VTaSc2O8 in No. 82, -3% (001) biaxial strain, out-of-plane dimension fixed
functional: B3LYP
theoretical minimum direct band gap: 4.420 eV

Bi2TeI in No. 166, biaxially strained by -0.75% in the (0001) plane
functional: PBE+D3(BJ)
ε_⊥ (normal to the (0001) plane): 0.992 %

Bi2MnSe4 in No. 12, -1.5% (001) biaxial strain, out-of-plane dimension fixed
functional: DFT-PBEsol
maximum spin magnetic moment on a single atom: 4.043 μ_B
energy relative to the unstrained structure: 4.625 meV atom⁻¹
average in-plane stress (tensile positive): -1.840 GPa
measured: unstrained Bi2MnSe4 (C2/m): ordered moment 3.45 μB (single crystal, for Mn, 4.2 K, single-crystal neutron diffraction)

Ti3Al in P63/mmc
functional: DFT-PBE
volume per atom: 16.7 Å3/atom
measured: volume 16.72 Å³/atom (300 K, diffraction)

InGaAl2N4 in Pm, +1% biaxial strain in the (001) plane
functional: HSE06@PBE
theoretical band gap: 2.67 eV

Co4SiGe3 in No. 6
functional: DFT-r2SCAN
theoretical band gap: 0.00 eV

GeSi3 in C2
functional: DFT-r2SCAN
unit cell dimension a: 9.491 angstrom
lattice parameter b: 6.718 angstrom
lattice constant c: 6.716 angstrom
density: 3.437 g/cm³
mean nearest-neighbour distance: 2.343 angstrom
β (conventional cell): 134.9 °

cubic perovskite ZrBaO3, input structure in space group R3m
functional: rigid-ion Morse (force field)
Poisson's ratio ν_H in the Hill approximation: 0.258
aggregate compressional wave velocity V_P: 7.170 km/s
transverse elastic wave velocity in the polycrystal: 4.096 km/s
elastic Debye temperature θ_D: 552.2 K
measured: Poisson's ratio 0.31, Debye temperature 544 K (from elastic constants, ultrasonic pulse echo)

NbAlCr2Se6 in No. 146, biaxially strained by +0.75% in the (0001) plane
functional: revPBE
average DOS within approximately ±0.2 eV of the Fermi level: 0.284 states/eV per atom
DOS spin polarization near E_F: -77.85 %
maximum spin magnetic moment on a single atom: 2.563 μ_B

Ge3Si7 in No. 160
functional: PET-OMat-S (machine-learned potential)
elastic stiffness constant C44: 51.09 GPa
Poisson's ratio ν_H in the Hill approximation: 0.205
Vickers hardness H_V from an empirical formula: 8.559 GPa
aggregate compressional wave velocity V_P: 6.877 km/s
transverse elastic wave velocity in the polycrystal: 4.187 km/s
elastic Debye temperature θ_D: 496.9 K

TiHfPb2O6 in No. 99
functional: DFT (LDA)
volume per atom: 12.9 Å3/atom

La2TiAlS6 in P4/mmm
functional: DFT-PBE
theoretical band gap: 0.00 eV

beta-Ga2O3 in No. 12, +1% [010] uniaxial strain
functional: PET-OMAD-S (machine-learned potential)
volume per atom: 10.6 Å3/atom
measured: unstrained Ga2O3 (C2/m): volume 10.44 Å³/atom (273 K, diffraction)

Bi2RbKF8 in No. 10
functional: SevenNet-0+D3(BJ) (machine-learned potential)
volume per atom: 17.8 Å3/atom

ZrWTiC2 in No. 160
functional: PET-OMat-S (machine-learned potential)
remark: without LO-TO splitting
highest phonon wavenumber at q = 0 (without LO–TO splitting): 592 1/cm

Zr2Hf3S10, sheet, uniaxial strain ε_xx = +1.5%, x ∥ shortest lattice vector
functional: PET-OMat-S (machine-learned potential)
energy relative to the unstrained structure: 1.879 meV atom⁻¹
uniaxial membrane stress (negative in compression): 1.016 N/m

BN in P-6m2, +4.5% biaxial strain in the (0001) plane
functional: vdW-DF
lowest q = 0 optical phonon frequency ν_opt (minus sign if imaginary): 75.28 1/cm

akimotoite (MgSiO3) in No. 148, biaxially strained by -1.5% in the (0001) plane
functional: DFT-PBEsol
unit cell dimension a: 4.677 angstrom
lattice constant c: 13.67 angstrom
density: 3.862 g/cm³
mean nearest-neighbour distance: 1.803 angstrom
shortest Mg–X distance (X in the first shell): 1.978 angstrom
largest Mg–ligand distance in the first coordination shell: 2.158 angstrom
measured: unstrained MgSiO3 (R-3): a = 4.729, c = 13.559 Å (diffraction); unstrained MgSiO3 (ilmenite structure, R-3): density 3.795 g/cm³ (298 K)

GaAlO3 in R32
functional: DFT-PBE
remark: doubtful
hole effective mass m_h* harmonically averaged over directions: 1.532 mₑ

Hf2SSeTe2 in P3m1
functional: PBE+D3(BJ)
volume per atom: 25.7 Å3/atom

MoWTe4 in No. 11, biaxially strained by -1.2% in the (001) plane
functional: rVV10
unit cell dimension a: 6.315 angstrom
lattice parameter b: 3.518 angstrom
lattice constant c: 14.43 angstrom
density: 8.185 g/cm³
mean nearest-neighbour distance: 2.782 angstrom
shortest Te–X distance (X in the first shell): 2.739 angstrom

Cu5Al3 in No. 10
functional: SevenNet-0 (machine-learned potential)
remark: without LO-TO splitting
highest phonon wavenumber at q = 0 (without LO–TO splitting): 326 1/cm

Ti3ZrO8 in No. 115, biaxially strained by -1.2% in the (001) plane
functional: GFN1-xTB (tight binding)
energy relative to the unstrained structure: 1.642 meV atom⁻¹
average in-plane stress (tensile positive): -2.014 GPa

LiF
functional: DFT-r2SCAN
unit cell dimension a: 3.979 angstrom
density: 2.735 g/cm³
mean nearest-neighbour distance: 1.989 angstrom
measured: a = 4.01 Å, density 2.638 g/cm³ (halite type, X-ray density)